DFT results

When YAgMg (P-62m) is measured, a = 7.661, c = 4.138 Å. Within DFT (r2SCAN), YAgMg in P-62m is found to have a volumetric mass density of 5.215 g/cm³, a mean nearest-neighbour (NN) spacing of 2.923 Å, an a-axis lattice constant of 7.101 Å, a c lattice constant of 4.836 Å and an average Mg-site bond length (9 nearest neighbors) of 3.042 Å.
Within PET-OMAD-S (machine-learned potential), K2As4S7 in C2/c is found to have a bulk modulus B of 19 GPa.
Ba2CaSn3O9 in Cmmm was studied in DFT (PBEsol), where its effective mass of electrons equals 0.18 m₀.
K2SnGeBr6 in Pm (fixed K2SnGeCl6 cell) was studied in DFT (PBEsol), where its computed band gap Eg equals 2.09 eV.
LuLa4Sc3Si4 in C2/m (+0.5% uniaxial strain along [001]) was studied in WC, where its computed band gap Eg equals 0.00 eV.
Within PBE0, half-Heusler HfNiSi (at a pressure of 16 GPa) is found to have a computed band gap Eg of 1.66 eV.
Within DFT (PBE), NiZnGa4 in C2/m is found to have a N(E) within ~0.2 eV of EF of 0.318 states/eV per atom.
Within DFT (PBE), MoSiC2 in P-4m2 (+1% biaxial strain in the (001) plane) is found to have an average volume per atom of 12.0 Å³ per atom.
ScIn2AlN4 in P-42m was studied in DFT (PBE), where its bulk modulus B equals 142 GPa.
Mg2SSe in P63mc was studied in SevenNet-l3i5 (machine-learned potential), where its average volume per atom equals 25.0 Å³ per atom.
CaNi2Si2 in I4/mmm was studied in DFT (PBEsol), where its ρλ along the c-axis equals 10.88 10⁻¹⁶ Ω m².
Within PBE+U, Gd3Co2Sn7 in P-1 is found to have a magnetic moment of 0.00 μB/atom.